Q: What does MACE-MPA-0 (machine-learned potential) give for delta-MoN (space group P63mc)?
A: The cell volume per atom is 10 Å^3/atom.
Experiment gives it a volume of 10.01 Å³/atom (diffraction).

Q: What does GGA-PBEsol give for InHg (space group R-3m, rhombohedral) (+2.4% biaxial (0001) strain at constant perpendicular cell length) (remark: doubtful)?
A: The E$_{strain}$ is 7.337 meV atom⁻¹.

Q: What does GGA-PBEsol give for MoWB$_4$ (space group R-3m, rhombohedral) (biaxial ε$_∥$ = -0.75%, (10-10) plane)?
A: The D(E) averaged from about 0.4 eV below to about 0.4 eV above E$_F$ is 0.276 states/eV per atom, the E$_{strain}$ is 2.707 meV atom⁻¹ and the mean in-plane stress σ$_∥$ (positive = tensile) is -5.898 GPa.

Task: estimate the GGA-PBEsol result for K$_2$SeBr$_6$ (potassium hexabromoselenate(IV)) (space group Fm-3m, cubic) (biaxial ε$_∥$ = -1%, (001) plane).
Answer: D$_{calc}$ 3.851 g/cm³, avg. NN distance r$_{NN}$ 2.798 Å, shortest Se–neighbor distance in the first coordination shell 2.561 Å, longest Se–X distance (X = first-shell neighbor) 2.567 Å and out-of-plane strain ε$_⊥$ for the (001) orientation 1.039 %

Q: What does PW91 give for CuPdCo (space group P3m1, trigonal)?
A: The total magnetic moment per atom is 0.7 μB/atom.

Task: estimate the PET-MAD-S 1.6 (machine-learned potential) result for Zn$_2$Mg$_2$SeTe$_3$ (space group Pmm2, orthorhombic) (under +3.6% shear between [001] and [010]).
Answer: lowest zone-center optical phonon frequency (negative if imaginary) 48.78 cm^-1

Q: What does MACE-MPA-0+D3(BJ) (machine-learned potential) give for wolframite-type magnesium wolframate (space group P2/c, monoclinic)?
A: The cell volume per atom is 11 Å^3/atom.
Experimentally, MgWO4 (P2/c) has a volume of 11.00 Å³/atom (diffraction).

Task: estimate the DFT-LDA result for Sn$_2$Nb (space group Fddd, orthorhombic).
Answer: longest Nb–X distance (X = first-shell neighbor) 2.922 Å

Task: estimate the vdW-DF-C09 result for PtHfS$_4$ (space group P2/m, monoclinic) (biaxial ε$_∥$ = +2%, (100) plane).
Answer: E$_{strain}$ 7.348 meV atom⁻¹ and mean in-plane stress σ$_∥$ (positive = tensile) 2.949 GPa

Q: What does PBE+D3(BJ) give for In$_4$TeSe$_2$S (space group P3m1, trigonal) (-1.2% uniaxial strain parallel to [1-100])?
A: The E$_{strain}$ is 0.715 meV atom⁻¹ and the uniaxial stress (+ tensile, − compressive) is -0.631 GPa.

Task: estimate the GGA-PBE result for Li2CO3 (space group P63/m).
Answer: theoretical lowest direct bandgap 5.348 eV
As measured, Li2CO3 (C2/c) has an optical gap of 7.5 eV (roughly, between 7.1 and 7.6 eV by the onset's assumed shape, at 295 K, by reflection electron energy loss spectroscopy).

Q: What does GGA-PBE give for TiFeO3 (space group Cmcm)?
A: The D(E) averaged from about 0.2 eV below to about 0.2 eV above E$_F$ is 0.418 states/eV per atom, the spin polarisation near the Fermi level is -99.52 % and the maximum local spin moment is 3.467 μ_B.
When TiFeO3 (R-3) is measured, the ordered moment is 4 μB (for Fe, approximate, neutron diffraction).